DFT results

compound	space group	system	method	remark	result	expt.
AsPdY	#62	-	HSE06+SOC	-	intrinsic electrical conductivity in the c direction divided by the relaxation time at room temperature 1.7 ×10¹⁸ per Ω m s; intrinsic electrical conductivity in the c direction divided by the relaxation time at 600 K 4.7 ×10¹⁸ per Ω m s; intrinsic electrical conductivity in the c direction divided by the relaxation time at 900 K 8.1 ×10¹⁸ per Ω m s	-
AuFO	#148	electrons	HSE06+SOC	-	900 K Seebeck coefficient when doped to 1e+18 carriers per cubic centimeter -732 μV/K; 900 K Seebeck coefficient when doped to 1e+19 carriers per cubic centimeter -533 μV/K; 900 K Seebeck coefficient when doped to 1e+20 carriers per cubic centimeter -335 μV/K; 900 K Seebeck coefficient when doped to 1e+21 carriers per cubic centimeter -136 μV/K	-
ScUS3	Cmcm	-	r²SCAN	-	mean phonon frequency 202 cm^-1; Debye temperature from the mean lattice vibrational frequency 387 K; width of the widest forbidden frequency range between phonon bands 16 cm^-1; ZPVE 37.5 meV atom⁻¹; specific heat at constant volume at 298 K 0.301 J/g·K	-
Ag$_{3}$Li$_{2}$O$_{6}$Pu	#12	temp. 300 K	r²SCAN	-	median velocity of phonons carrying heat along the worst-conducting direction 1.4 km s⁻¹; median phonon scattering time for heat-carrying modes in the direction of poorest heat conduction 10 ps	-
BaCrO$_{5}$Sr$_{2}$	#140	temp. 300 K	r2SCAN+U	-	frequency at which the normalised accumulated lattice thermal conductivity reaches 50% 58 cm^-1; frequency at which the normalised accumulated lattice thermal conductivity reaches 90% 312 cm^-1	-
Ba2ZnAsN	P21/m	holes	r2SCAN+SOC	The undoped crystal's own electrons and holes change the coefficient by 10 μV/K or more up to 10¹⁸ per cm³ at 900 K, and the second set's often at heavier doping and lower temperature too. Those values hang on the gap, and on giving electrons and holes the same relaxation time. r2SCAN usually makes a gap too narrow. HSE06 gives these bands a gap of 1.31 eV	600 K Seebeck coefficient when doped to 1e+18 carriers per cubic centimeter 571 μV/K; 600 K Seebeck coefficient when doped to 1e+19 carriers per cubic centimeter 373 μV/K; 600 K Seebeck coefficient when doped to 1e+20 carriers per cubic centimeter 177 μV/K; 600 K Seebeck coefficient when doped to 1e+21 carriers per cubic centimeter 26 μV/K	-
AlLa$_{3}$MnS$_{7}$	#173	-	r2SCAN and HSE06	-	static dielectric constant ε$_{0}$ 18	-
trigonal selenium	#152	electrons	r2SCAN+SOC	The undoped crystal's own electrons and holes change the coefficient by 10 μV/K or more up to 10¹⁸ per cm³ at 900 K, and the second set's often at heavier doping and lower temperature too. Those values hang on the gap, and on giving electrons and holes the same relaxation time. r2SCAN usually makes a gap too narrow. HSE06 gives these bands a gap of 1.54 eV	peak thermoelectric power factor per relaxation time at room temperature for a thermopower magnitude of 100 μV/K or more 4.0 ×10¹⁰ W/(m K² s); peak thermoelectric power factor per relaxation time at 600 K for a thermopower magnitude of 100 μV/K or more 28 ×10¹⁰ W/(m K² s)	-
As$_{3}$BiGa$_{4}$	#215	-	r2SCAN+rVV10	-	dν/dP of the highest-wavenumber mode 5.2 cm-1/GPa; mode Grüneisen parameter of the highest-frequency phonon 1.36; minimum mode Grüneisen parameter γ$_{min}$ (ω ≥ 50 cm-1) -1.5; volumetric elastic modulus 64 GPa	-
Au$_{3}$Gd$_{3}$Sb$_{4}$	#220	-	r2SCAN+rVV10	-	abs(m$_{spin}$) on Gd (SOC) 7.03 μ_B	-
Ba3Sn2S7	P21/c	-	r2SCAN+rVV10 and r2SCAN	-	mean polar LO phonon energy 23 meV	-
C49 titanium disilicide	#63	-	r²SCAN	-	F$_{vib}$ including zero-point energy at 50 K 55 meV atom⁻¹; F$_{vib}$ including zero-point energy at 100 K 54 meV atom⁻¹; F$_{vib}$ including zero-point energy at 200 K 46 meV atom⁻¹; F$_{vib}$ including zero-point energy at 298 K 30 meV atom⁻¹; F$_{vib}$ including zero-point energy at 600 K -58 meV atom⁻¹; F$_{vib}$ including zero-point energy at 1000 K -232 meV atom⁻¹	-
CaC2-type strontium carbide	-	electrons	r2SCAN+SOC	-	300 K Seebeck coefficient when doped to 1e+18 carriers per cubic centimeter -478 μV/K; 300 K Seebeck coefficient when doped to 1e+19 carriers per cubic centimeter -282 μV/K; 300 K Seebeck coefficient when doped to 1e+20 carriers per cubic centimeter -112 μV/K; 300 K Seebeck coefficient when doped to 1e+21 carriers per cubic centimeter -27 μV/K	-
F$_{6}$HfNi	#148	-	r2SCAN+U	-	F$_{vib}$ including zero-point energy at 50 K 51 meV atom⁻¹; F$_{vib}$ including zero-point energy at 100 K 49 meV atom⁻¹; F$_{vib}$ including zero-point energy at 200 K 35 meV atom⁻¹; F$_{vib}$ including zero-point energy at 298 K 14 meV atom⁻¹; F$_{vib}$ including zero-point energy at 600 K -93 meV atom⁻¹; F$_{vib}$ including zero-point energy at 1000 K -291 meV atom⁻¹	-
Al$_{2}$Cu$_{2}$SSe$_{3}$	#5	-	r²SCAN	-	F$_{vib}$ including zero-point energy at 50 K 37 meV atom⁻¹; F$_{vib}$ including zero-point energy at 100 K 33 meV atom⁻¹; F$_{vib}$ including zero-point energy at 200 K 15 meV atom⁻¹; F$_{vib}$ including zero-point energy at 298 K -12 meV atom⁻¹; F$_{vib}$ including zero-point energy at 600 K -140 meV atom⁻¹; F$_{vib}$ including zero-point energy at 1000 K -367 meV atom⁻¹	-
AgFeS2	I-42d	at 300 K	r²SCAN	-	third-order anharmonic force in classically sampled thermal configurations as a percent of the harmonic force 25; percent of heat-carrying phonon scattering due to four-phonon processes 32; 100 × κ$_{C}$/(κ$_{P}$ + κ$_{C}$) 10	-
lithium tellurate	#91	-	r²SCAN	-	largest longitudinal piezoelectric stress constant 0.00 C m⁻²; largest longitudinal piezoelectric modulus d 0.0 pC/N; largest piezoelectric shear constant d 1.5 pC/N; absolute hydrostatic piezoelectric constant d$_{h}$ 0.0 pC/N; maximum longitudinal piezoelectric voltage coefficient 0.0 mV m/N; maximum piezoelectric coupling k² for the thickness mode 0.0 %	-
Ba$_{2}$BiO$_{6}$Sb	#12	electrons	r2SCAN+SOC	-	(PF/τ)_max (300 K) 9.5 ×10¹⁰ W/(m K² s); (PF/τ)_max (600 K) 31 ×10¹⁰ W/(m K² s); (PF/τ)_max (900 K) 53 ×10¹⁰ W/(m K² s)	-
SrAg6F8	R-3	holes	r2SCAN+SOC	The undoped crystal's own electrons and holes change the coefficient by 10 μV/K or more up to 10¹⁸ per cm³ at 600 K and up to 10¹⁹ at 900 K, and the second set's often at heavier doping and lower temperature too. Those values, of which some even have their sign reversed, hang on the gap, and on giving electrons and holes the same relaxation time. r2SCAN usually makes a gap too narrow. HSE06 gives these bands a gap of 2.39 eV; The holes are so heavy that they may hop rather than move in bands, which the calculation assumes	900 K Seebeck coefficient when doped to 1e+18 carriers per cubic centimeter -629 μV/K; 900 K Seebeck coefficient when doped to 1e+19 carriers per cubic centimeter 374 μV/K; 900 K Seebeck coefficient when doped to 1e+20 carriers per cubic centimeter 542 μV/K; 900 K Seebeck coefficient when doped to 1e+21 carriers per cubic centimeter 349 μV/K	-
Cr$_{2}$MnSe$_{4}$	#12	-	r²SCAN	-	F$_{vib}$ including zero-point energy at 50 K 31 meV atom⁻¹; F$_{vib}$ including zero-point energy at 100 K 27 meV atom⁻¹; F$_{vib}$ including zero-point energy at 200 K 9 meV atom⁻¹; F$_{vib}$ including zero-point energy at 298 K -20 meV atom⁻¹; F$_{vib}$ including zero-point energy at 600 K -152 meV atom⁻¹; F$_{vib}$ including zero-point energy at 1000 K -387 meV atom⁻¹	-
α-BN$_{6}$P$_{3}$	-	temp. 600 K	r²SCAN	-	phononic part of the thermal conductivity 30 W/mK; isotopically pure lattice thermal conductivity 30 W/mK; lattice thermal conductivity at a grain size of 100 nm 15 W/mK; lattice thermal diffusivity 8.7 mm²/s; C$_{V}$/V 3.41 MJ/(m³ K); mode-heat-capacity-weighted average anharmonic linewidth as a percentage of frequency 0.75	-
Ag2SO4	I-42m	-	r²SCAN	-	frequency of the strongest Raman-active phonon 955 cm^-1; strongest Raman peak area as % of total spectral area 64; absolute Raman efficiency of the dominant peak 200 ×10⁻⁹ per cm per sr; Raman efficiency summed over all modes 320 ×10⁻⁹ per cm per sr; ⟨ε$_{∞}$⟩ 3.12	-
Cu$_{4}$InSc	#216	-	r2SCAN+SOC	The undoped crystal's own electrons and holes change the coefficient by 10 μV/K or more up to 10²¹ per cm³ at 300 K, up to 10²¹ at 600 K and up to 10²¹ at 900 K, and the second set's often at heavier doping and lower temperature too. Those values hang on the overlap, and on giving electrons and holes the same relaxation time. r2SCAN can close a real gap. HSE06 gives these bands no gap	intrinsic carrier conc. (T = 300 K) 1.8e+20 per cm³; intrinsic carrier conc. (T = 600 K) 2.3e+20 per cm³; intrinsic carrier conc. (T = 900 K) 3.2e+20 per cm³	-
Ba$_{2}$SeTe	#166	electrons	r2SCAN+SOC	-	(PF/τ)_max (300 K) 10 ×10¹⁰ W/(m K² s); (PF/τ)_max (600 K) 29 ×10¹⁰ W/(m K² s); (PF/τ)_max (900 K) 52 ×10¹⁰ W/(m K² s)	-
Hg$_{2}$Mn$_{3}$O$_{8}$	#12	temp. 300 K	r2SCAN+U	-	a-axis phonon thermal conductivity κ$_{ph}$ 4.7 W/mK; lattice contribution to the b-axis thermal conductivity 4.8 W/mK; lattice part of the thermal conductivity along c 7.1 W/mK	-
CuGa$_{3}$P$_{2}$Se$_{2}$	#115	temp. 300 K	r²SCAN	-	third-order anharmonic force in classically sampled thermal configurations as a percent of the harmonic force 18; percent of heat-carrying phonon scattering due to four-phonon processes 12; 100 × κ$_{C}$/(κ$_{P}$ + κ$_{C}$) 1	-
AgSbTe2	P4/mmm	-	r2SCAN+rVV10	-	average volume per atom 28 A^3/atom	volume = 27.91 Å³/atom (293 K, diffraction)
CaO$_{3}$Sr$_{2}$	#70	-	r²SCAN	-	ΔH$_{f}$ -3.0 eV atom⁻¹	-
Ge$_{4}$S$_{3}$Se	#6	electrons	r2SCAN+SOC	The undoped crystal's own electrons and holes change the coefficient by 10 μV/K or more up to 10¹⁸ per cm³ at 900 K, and the second set's often at heavier doping and lower temperature too. Those values hang on the gap, and on giving electrons and holes the same relaxation time. r2SCAN usually makes a gap too narrow. HSE06 gives these bands a gap of 1.05 eV	peak thermoelectric power factor per relaxation time at room temperature for a thermopower magnitude of 100 μV/K or more 6.7 ×10¹⁰ W/(m K² s); peak thermoelectric power factor per relaxation time at 600 K for a thermopower magnitude of 100 μV/K or more 24 ×10¹⁰ W/(m K² s)	-
chalcopyrite GaInP$_{2}$	-	Ga 2p3/2 core level	HSE	-	VBM-referenced binding energy (BE) 1113.43 eV	-
Na5Gd4Si4O16F	I-4	-	r²SCAN	-	average phonon frequency of the Na atoms 162 cm^-1; average phonon frequency of the Gd atoms 143 cm^-1; average phonon frequency of the Si atoms 597 cm^-1; average phonon frequency of the O atoms 461 cm^-1; average phonon frequency of the F atoms 255 cm^-1	-
GaSi$_{23}$	#223	temp. 300 K	r²SCAN	-	third-order anharmonic force in classically sampled thermal configurations as a percent of the harmonic force 17; percent of heat-carrying phonon scattering due to four-phonon processes 25; 100 × κ$_{C}$/(κ$_{P}$ + κ$_{C}$) 11	-